First-principles data

ordered RbSe0.75S0.25 (P3m1, no. 156) by PBE0 (remark: without LO-TO splitting) => highest phonon wavenumber at q = 0 (without LO–TO splitting) 375 cm^-1
ordered Si0.5Ge0.5 (P6_3mc, no. 186), +0.5% biaxial strain parallel to (10-10) by LDA (remark: without LO-TO splitting) => highest phonon wavenumber at q = 0 (without LO–TO splitting) 412 cm^-1 [measured: Si0.5Ge0.5 (diamond-type random alloy, Fd-3m): highest zone-centre phonon 490 cm⁻¹ (film, 300 K, Raman scattering)]
CoNi (Pm-3m, no. 221) by EAM (force field) (remark: without LO-TO splitting) => highest phonon wavenumber at q = 0 (without LO–TO splitting) 280 cm^-1
In3GaSe3S (R3m), +4.5% shear strain between [1-100] and [0001] by r2SCAN+D3(BJ) (remark: without LO-TO splitting) => highest phonon wavenumber at q = 0 (without LO–TO splitting) 279 cm^-1